Computed values

WC predicts that LiC [P-6m2] (remark: doubtful: it includes the strain energy of another functional's geometry) has a relative energy vs. the Immm polymorph of 1531 meV atom⁻¹.

PET-OMAD-S (machine-learned potential) gives TaVN2 [#44] (remark: without LO-TO splitting) a highest Γ-point phonon frequency of 695 cm⁻¹.

PBE0 predicts that Cu4ICl3 [P-43m] (-3% biaxial strain in the (111) plane, other dimensions held) (remark: doubtful: the pseudopotential, basis or grid may have caused an error) has a computed lowest direct bandgap of 2.428 eV.

rev-vdW-DF2 predicts that LaCu4Al8 [I4/mmm] has a mean atomic volume of 16.0 Å³/atom.

GGA-PBEsol gives Ca2TaO4 [#64] a mean atomic volume of 13.1 Å³/atom.

GGA-PBEsol predicts that EuH2 [Pnma] (-1.5% biaxial strain in the (001) plane) has a mean atomic volume of 12.1 Å³/atom. Experiment gives unstrained EuH2 (Pnma) a volume of 14.20 Å³/atom (diffraction).

rVV10 gives iron diiodide [#12] a net magnetic moment μ of 0.00 μB per atom.

GGA-PBEsol gives ordered Ba0.5Ca0.5F2 [#166] a ΔH_f of -3.85 eV atom⁻¹.

RPBE predicts that ordered ZnTe0.5Se0.5 [#115] (+1% biaxial strain in the (100) plane, other dimensions held) has a strain-induced change in total energy of 1.886 meV atom⁻¹ and a mean in-plane stress σ_∥ (positive = tensile) of 1.028 GPa.

GGA-PBEsol gives ordered Ge0.5Si2.5N4 [#166] a mean atomic volume of 8.6 Å³/atom.

GGA-PBEsol gives CuCrHfSe4 [P2/m] (+2% uniaxial strain along [001]) a distance from Cu to its farthest first-shell neighbor of 2.655 Å and a mean transverse strain ε_trans of -0.558 %.

HSE06@PBE gives Al2TaNbS8 [#5] (+1.5% biaxial strain in the (001) plane) a computed lowest direct bandgap of 2.663 eV.

r²SCAN+D3(BJ) predicts that Na5PF2 [#123] (at 6 GPa) has a mean atomic volume of 16.1 Å³/atom.

GGA-PBE gives HgSiN2 [P3m1] (+1.2% biaxial strain in the (11-20) plane) a strain-induced change in total energy of 3.071 meV atom⁻¹ and a mean in-plane stress σ_∥ (positive = tensile) of 3.115 GPa.

r²SCAN+rVV10 gives PbSnI4 [#166] a bulk modulus B of 14 GPa.

r²SCAN predicts that AuSbCl2I2 [#156] (at 3 GPa) has a DOS within ~0.2 eV of E_F of 0.447 states/eV per atom.